compound; space group; functional; remark; result; lab value
tetragonal RbAuS2; No. 127; HSE; -; "VRH shear modulus G 12.25 GPa; Young's modulus E in the Hill approximation 31.52 GPa; C11 32.89 GPa; C12 13.31 GPa; C13 9.91 GPa; C33 115.3 GPa"; -
Ir7NiSn4; C2/m; SevenNet-l3i5 (machine-learned potential); -; "VRH shear modulus G 50.07 GPa; Young's modulus E in the Hill approximation 138.5 GPa; highest Γ-point phonon frequency of the simulation cell 225.9 cm⁻¹; Voigt-Reuss-Hill Poisson ratio ν_VRH 0.383; aggregate compressional wave velocity V_P 4.067 km s⁻¹; speed of sound (shear waves, polycrystal) 1.772 km s⁻¹"; -
orthorhombic ordered Ba1.5Sr0.5NiH4; No. 38; PET-OMat-S (machine-learned potential); -; "VRH shear modulus G 14.33 GPa; Young's modulus E in the Hill approximation 37.01 GPa; highest Γ-point phonon frequency of the simulation cell 1721 cm⁻¹; mixing enthalpy with respect to I4/mmm Sr2NiH4 and I4/mmm Ba2NiH4 6.776 meV per atom; Voigt-Reuss-Hill Poisson ratio ν_VRH 0.292; aggregate compressional wave velocity V_P 3.330 km s⁻¹"; -
orthorhombic Ti5Mo3; No. 25; PET-OMAD-S (machine-learned potential); doubtful: the cell is unstable against strain in DFT; "VRH shear modulus G 31.53 GPa; Young's modulus E in the Hill approximation 87.71 GPa; Voigt-Reuss-Hill Poisson ratio ν_VRH 0.391; aggregate compressional wave velocity V_P 5.048 km s⁻¹; speed of sound (shear waves, polycrystal) 2.137 km s⁻¹; Debye temperature from elastic constants 286.4 K"; -
ScCu3Ga2; P63/mmc; MACE-MPA-0 (machine-learned potential); -; "VRH shear modulus G 35.56 GPa; Young's modulus E in the Hill approximation 95.47 GPa; C11 175.6 GPa; C12 87.96 GPa; C13 61.03 GPa; C33 147.5 GPa"; -
HgZn2S2Se; R3m; Stillinger-Weber (force field); -; "VRH shear modulus G 25.86 GPa; Young's modulus E in the Hill approximation 69.74 GPa; C11 107.4 GPa; C12 58.06 GPa; C13 58.68 GPa; C33 126.3 GPa"; -
orthorhombic BaAl2O4; No. 40; GGA-PBEsol; -; "VRH shear modulus G 41.83 GPa; Young's modulus E in the Hill approximation 108.3 GPa; Voigt-Reuss-Hill Poisson ratio ν_VRH 0.295; aggregate compressional wave velocity V_P 5.910 km s⁻¹; speed of sound (shear waves, polycrystal) 3.188 km s⁻¹; Debye temperature from elastic constants 432.3 K"; BaAl2O4 (P63): Debye temperature = 428 K (polycrystal, calorimetric, relaxation calorimetry)
La8AuZn2; C2/m; PET-OMAD-S (machine-learned potential); -; "VRH shear modulus G 6.48 GPa; Young's modulus E in the Hill approximation 18.42 GPa; Voigt-Reuss-Hill Poisson ratio ν_VRH 0.421; aggregate compressional wave velocity V_P 2.511 km s⁻¹; speed of sound (shear waves, polycrystal) 0.930 km s⁻¹; Debye temperature from elastic constants 102.3 K"; -
tetragonal La2IrPd; No. 123; PET-OMAD-S (machine-learned potential); -; "VRH shear modulus G 9.54 GPa; Young's modulus E in the Hill approximation 27.61 GPa; C11 110.5 GPa; C12 77.07 GPa; C13 72.56 GPa; C33 108.4 GPa"; -
monoclinic GdBiO4; No. 14; GGA-PBEsol; -; "VRH shear modulus G 58.88 GPa; Young's modulus E in the Hill approximation 152.4 GPa; largest local magnetic moment (spin contribution) 6.851 μB; Voigt-Reuss-Hill Poisson ratio ν_VRH 0.294; aggregate compressional wave velocity V_P 4.807 km s⁻¹; speed of sound (shear waves, polycrystal) 2.595 km s⁻¹"; -
MoW7N8; Imm2; PET-OMat-S (machine-learned potential); -; "VRH shear modulus G 201.8 GPa; Young's modulus E in the Hill approximation 512.9 GPa; highest Γ-point phonon frequency of the simulation cell 588.1 cm⁻¹; mixing enthalpy with respect to P63/mmc MoN and P63/mmc WN 6.789 meV per atom; Voigt-Reuss-Hill Poisson ratio ν_VRH 0.271; aggregate compressional wave velocity V_P 6.520 km s⁻¹"; -
orthorhombic Zn2BiSbN4; No. 31; MACE-MPA-0+D3(BJ) (machine-learned potential); -; "VRH shear modulus G 36.53 GPa; Young's modulus E in the Hill approximation 99.98 GPa; highest Γ-point phonon frequency of the simulation cell 605.0 cm⁻¹; Voigt-Reuss-Hill Poisson ratio ν_VRH 0.368; aggregate compressional wave velocity V_P 4.888 km s⁻¹; speed of sound (shear waves, polycrystal) 2.231 km s⁻¹"; -
tetragonal ordered Zr2.5Ti1.5CoAg3; No. 107; EAM (force field); -; "VRH shear modulus G 31.98 GPa; Young's modulus E in the Hill approximation 87.86 GPa; highest Γ-point phonon frequency of the simulation cell 267.8 cm⁻¹; mixing enthalpy with respect to P4/mmm Ti4CoAg3 and P4/mmm Zr4CoAg3 -16.50 meV per atom; Voigt-Reuss-Hill Poisson ratio ν_VRH 0.374; aggregate compressional wave velocity V_P 4.521 km s⁻¹"; -
cubic Sr8N4O; No. 216; vdW-DF-cx; -; "VRH shear modulus G 16.97 GPa; Young's modulus E in the Hill approximation 45.41 GPa; C11 57.11 GPa; C12 41.57 GPa; C44 28.42 GPa"; -
monoclinic Sc6Co3AsP2; No. 5; SevenNet-0 (machine-learned potential); -; "VRH shear modulus G 25.98 GPa; Young's modulus E in the Hill approximation 71.54 GPa; highest Γ-point phonon frequency of the simulation cell 265.7 cm⁻¹; mixing enthalpy with respect to Amm2 Sc2CoAs and Amm2 Sc2CoP 5.928 meV per atom; Voigt-Reuss-Hill Poisson ratio ν_VRH 0.377; aggregate compressional wave velocity V_P 5.265 km s⁻¹"; -
tetragonal TiGeO4; No. 88; r²SCAN; -; "VRH shear modulus G 58.78 GPa; Young's modulus E in the Hill approximation 161.3 GPa; C11 481.7 GPa; C12 185.0 GPa; C13 124.3 GPa; C33 226.9 GPa"; -
trigonal In2Ga4P5As; No. 156; SevenNet-0 (machine-learned potential); -; "VRH shear modulus G 27.09 GPa; Young's modulus E in the Hill approximation 71.32 GPa; C11 100.8 GPa; C12 45.54 GPa; C13 44.41 GPa; C33 113.2 GPa"; -
Ca2HgBr6; C2/m; rVV10; -; "VRH shear modulus G 8.06 GPa; Young's modulus E in the Hill approximation 21.22 GPa; Voigt-Reuss-Hill Poisson ratio ν_VRH 0.316"; -
monoclinic ordered Mg0.5Hg0.5Te0.25Se0.75; No. 6; PET-OMAD-S (machine-learned potential); -; "VRH shear modulus G 12.76 GPa; Young's modulus E in the Hill approximation 34.93 GPa; highest Γ-point phonon frequency of the simulation cell 282.2 cm⁻¹; mixing enthalpy with respect to Pmn21 MgHgTe2 and Pmn21 MgHgSe2 24.75 meV per atom; Voigt-Reuss-Hill Poisson ratio ν_VRH 0.368; aggregate compressional wave velocity V_P 3.241 km s⁻¹"; -
orthorhombic Ta3VPt4; No. 42; SevenNet-0 (machine-learned potential); -; "VRH shear modulus G 41.51 GPa; Young's modulus E in the Hill approximation 117.6 GPa; highest Γ-point phonon frequency of the simulation cell 173.5 cm⁻¹; mixing enthalpy with respect to Pmma VPt and Pmma TaPt -31.82 meV per atom; Voigt-Reuss-Hill Poisson ratio ν_VRH 0.416; aggregate compressional wave velocity V_P 4.050 km s⁻¹"; -
monoclinic ordered Al0.5In0.5Bi2Se4; No. 10; MACE-MPA-0 (machine-learned potential); -; "VRH shear modulus G 13.08 GPa; Young's modulus E in the Hill approximation 33.06 GPa; highest Γ-point phonon frequency of the simulation cell 251.8 cm⁻¹; Voigt-Reuss-Hill Poisson ratio ν_VRH 0.264; aggregate compressional wave velocity V_P 2.447 km s⁻¹; speed of sound (shear waves, polycrystal) 1.387 km s⁻¹"; -
monoclinic Pb2Zr3O8; No. 12; MACE-MPA-0 (machine-learned potential); -; "VRH shear modulus G 27.59 GPa; Young's modulus E in the Hill approximation 73.96 GPa; highest Γ-point phonon frequency of the simulation cell 593.6 cm⁻¹; Voigt-Reuss-Hill Poisson ratio ν_VRH 0.340; aggregate compressional wave velocity V_P 4.244 km s⁻¹; speed of sound (shear waves, polycrystal) 2.088 km s⁻¹"; -
GaBi2; I4/mmm; MACE-MPA-0 (machine-learned potential); -; "VRH shear modulus G 5.27 GPa; Young's modulus E in the Hill approximation 15.27 GPa; C11 50.85 GPa; C12 49.68 GPa; C13 49.00 GPa; C33 58.18 GPa"; -
cubic TiTaFeCo; No. 216; EAM (force field); -; "VRH shear modulus G 44.15 GPa; Young's modulus E in the Hill approximation 121.4 GPa; C11 180.2 GPa; C12 152.4 GPa; C44 90.86 GPa; Voigt-Reuss-Hill Poisson ratio ν_VRH 0.375"; -
orthorhombic La2Mn2Rh3B4; No. 69; MACE-MPA-0 (machine-learned potential); -; "VRH shear modulus G 59.88 GPa; Young's modulus E in the Hill approximation 158.0 GPa; highest Γ-point phonon frequency of the simulation cell 639.5 cm⁻¹; mixing enthalpy with respect to Fmmm La2Mn5B4 and Fmmm La2Rh5B4 47.53 meV per atom; Voigt-Reuss-Hill Poisson ratio ν_VRH 0.319; aggregate compressional wave velocity V_P 5.379 km s⁻¹"; -
orthorhombic ordered Cs0.5K0.5S; No. 44; MACE-MPA-0 (machine-learned potential); doubtful: it relaxed to a cell whose proportions differ from the given one's by over 8%; "VRH shear modulus G 5.25 GPa; Young's modulus E in the Hill approximation 14.09 GPa; Voigt-Reuss-Hill Poisson ratio ν_VRH 0.342; aggregate compressional wave velocity V_P 2.962 km s⁻¹; speed of sound (shear waves, polycrystal) 1.452 km s⁻¹; Debye temperature from elastic constants 142.7 K"; -
HfMn2Pt9; P4/mmm; PET-OMat-S (machine-learned potential); -; "VRH shear modulus G 79.27 GPa; Young's modulus E in the Hill approximation 209.2 GPa; C11 264.8 GPa; C12 161.7 GPa; C13 157.5 GPa; C33 255.8 GPa"; -
hexagonal WP; No. 187; PET-MAD-S 1.6 (machine-learned potential); -; "VRH shear modulus G 130.5 GPa; Young's modulus E in the Hill approximation 334.1 GPa; C11 374.2 GPa; C12 144.8 GPa; C13 198.6 GPa; C33 486.6 GPa"; -
orthorhombic Ti3CoSi2; No. 58; SevenNet-l3i5 (machine-learned potential); -; "VRH shear modulus G 86.50 GPa; Young's modulus E in the Hill approximation 223.8 GPa; Voigt-Reuss-Hill Poisson ratio ν_VRH 0.293; aggregate compressional wave velocity V_P 7.688 km s⁻¹; speed of sound (shear waves, polycrystal) 4.157 km s⁻¹; Debye temperature from elastic constants 569.0 K"; -
hexagonal LaNiCu2; No. 194; PET-OMat-S (machine-learned potential); -; "VRH shear modulus G 21.99 GPa; Young's modulus E in the Hill approximation 60.63 GPa; C11 131.1 GPa; C12 88.08 GPa; C13 49.78 GPa; C33 120.5 GPa"; -
trigonal Cs2ScCoBr6; No. 164; GGA-PBEsol; -; "VRH shear modulus G 8.96 GPa; Young's modulus E in the Hill approximation 22.87 GPa; C11 27.47 GPa; C12 9.87 GPa; C13 9.29 GPa; C33 44.95 GPa"; -
CsHg2TlTe3Se; P1; PET-MAD-S 1.6+D3(BJ) (machine-learned potential); -; "VRH shear modulus G 7.76 GPa; Young's modulus E in the Hill approximation 19.68 GPa; highest Γ-point phonon frequency of the simulation cell 221.6 cm⁻¹; mixing enthalpy with respect to I222 CsHg2TlTe4 and I222 CsHg2TlSe4 3.681 meV per atom; Voigt-Reuss-Hill Poisson ratio ν_VRH 0.269; aggregate compressional wave velocity V_P 1.958 km s⁻¹"; -